Calculated properties

w-BN, (10-10) biaxial strain, ε = -1%
functional: GGA-PBE
cell volume per atom: 5.9 A^3/atom
expt.: unstrained BN (F-43m): volume = 5.91 Å³/atom (diffraction)

GaAlO3 in R32
functional: GGA-PBE
cell volume per atom: 9.5 A^3/atom

MgHg$_2$ZnO$_4$ in Pmmm
functional: r²SCAN
cell volume per atom: 12.5 A^3/atom

hexagonal CdH$_2$O$_2$, under uniaxial strain of +3% in the [11-20] direction
functional: rev-vdW-DF2
cell volume per atom: 10.1 A^3/atom
expt.: unstrained CdH2O2 (Cm): volume = 9.85 Å³/atom (diffraction)

Pd$_2$Si in P6$_3$/mmc, at a pressure of 6 GPa
functional: PET-OMat-S (machine-learned potential)
cell volume per atom: 13.9 A^3/atom
expt.: Pd2Si (P-62m) at ambient pressure: volume = 13.94 Å³/atom (diffraction)

β-MoGe2 in I4/mmm
functional: GGA-PBEsol
cell volume per atom: 14.9 A^3/atom
expt.: MoGe2 (Pnma): volume = 15.65 Å³/atom (diffraction)

Cr$_2$NF in R-3m
functional: MACE-MPA-0 (machine-learned potential)
cell volume per atom: 14.7 A^3/atom

Sb in Im-3m
functional: CHGNet 0.3.0 (machine-learned potential)
cell volume per atom: 27.4 A^3/atom
expt.: Sb (R-3m): volume = 29.99 Å³/atom (78 K, diffraction)

SnZn$_3$Te$_4$ in P4/mmm, at a pressure of 1 GPa
functional: MACE-MPA-0 (machine-learned potential)
cell volume per atom: 25.8 A^3/atom

spinel CoCr$_2$O$_4$
functional: PET-OMat-S (machine-learned potential)
cell volume per atom: 10.9 A^3/atom
expt.: volume = 10.34 Å³/atom (diffraction)

In$_2$NSb in P-4m2
functional: PET-MAD-S 1.6 (machine-learned potential)
cell volume per atom: 23.7 A^3/atom

ordered Cd$_{0.5}$Hg$_{0.5}$Te in P4/mmm, under uniaxial strain of +1.5% in the [001] direction
functional: PET-OMat-S (machine-learned potential)
cell volume per atom: 29.2 A^3/atom